Calculated properties

Crystal & Symmetry & Case & experiment & Theory & Result \\
\hline
Na2ZnSiO4 & Pc & - & - & r²SCAN & high-frequency relative permittivity 2.64 \\
CaLa2TiO6 & P21/c & - & - & HSE06 & net magnetization 0.00 Bohr magnetons per atom \\
Na2MnSnS4 & C2 & - & - & HSE06, on the structure from r²SCAN+rVV10 & high-frequency relative permittivity 4.66 \\
C15 ZrCo$_2$ & Fd$\bar{3}$m & - & - & r²SCAN+DMFT at 600 K with a fixed double counting, paramagnetic, from the conductivity under 0.5 eV & ħω_p (DMFT, σ(ω) integrated from 0 to 0.5 eV) 4.42 eV \\
Ba$_2$Mn$_2$O$_5$ & Cmcm & - & - & r²SCAN+U & volume per atom 14.7 Å³ per atom \\
Mg$_6$GaGe$_2$ & Immm & - & - & r²SCAN & net magnetization 0.00 Bohr magnetons per atom \\
Ca$_2$TiWO$_6$ & P2$_1$/c & - & - & r²SCAN+U & formation energy -3.03 eV atom⁻¹ \\
CuZnGaTe$_3$ & Cm & - & - & r²SCAN+rVV10 & modulus of rigidity 27 GPa; modulus of elasticity in tension 69 GPa \\
Ag$_2$Ta$_4$O$_{11}$ & R$\bar{3}$c & - & band gap = 3.9 eV (powder) & r²SCANh & computed bandgap energy 3.82 eV \\
Zr$_4$TlC$_2$ & Cmcm & - & - & r²SCAN, quasi-harmonic to first order & average linear CTE at 300 K (r2SCAN) 7.1 ppm/°C; mean α$_L$ (r²SCAN, 300–1000 K) 7.78 ppm/°C; mode-averaged Grüneisen parameter at 300 K calculated with the r²SCAN functional 1.54; isochoric temperature derivative of pressure at 300 K from r2SCAN 3.19 MPa/K \\
Y$_3$AsSe$_2$(103) surface & Immm & - & - & r²SCAN & work function Φ 2.73 eV \\
SrCu$_2$O$_2$ & I4$_1$/amd & temperature: 300 & - & GGA-PBEsol & lattice thermal conductivity along the most conductive direction at 300 K from the Boltzmann transport equation with PBEsol 2.25 W/(m K); orientation-averaged κ$_{ph}$ at 300 K with all elements monoisotopic, from PBEsol Boltzmann transport 2.02 W/(m K); τ$_{4ph}$⁻¹/τ$_{tot}$⁻¹ of heat-carrying modes (300 K, BTE, PBEsol) 23.4 %; mean free path at which the normalised cumulative κ$_{ph}$ reaches 0.5 at 300 K in PBEsol BTE calculations 7.1 nm; κ$_L$ along a at 300 K (PBEsol, phonon BTE) 1.89 W/(m K); b-axis lattice thermal conductivity κ$_{lat}$ at 300 K (PBEsol, phonon BTE) 1.89 W/(m K) \\
NiSnBr$_6$ & P$\bar{3}$1c & - & - & Boltzmann equation in r²SCAN+rVV10 & average frequency-normalised phonon linewidth at 300 K (Boltzmann transport, r2SCAN) 1.84 % \\
AgIn2AsTe2 & Cc & temperature: 300 & - & r²SCAN+rVV10 & κ$_L$,c(300 K) from DFT (r2SCAN) + phonon BTE 1.99 W/(m K) \\
tetragonal CaTiO3 & I4/mcm & gap: HSE06, wavelength: 589, thickness: 500 & CaTiO3 (Pnma): electronic permittivity = 6 (300 K) & r²SCAN with independent particles and HSE06's gap & difference in optical absorption threshold between polarizations 0.07 eV; absorption coefficient at 589 nm 0.00 per μm; photovoltaic efficiency limit for an absorber thickness of 500 nm 0.0 %; ε$_∞$ (IPA) 4.97; reciprocal dispersive power 19.3 \\
Al$_{6}$Fe$_{6}$Er & Immm & - & - & r²SCAN & volume per atom 14.1 Å³ per atom \\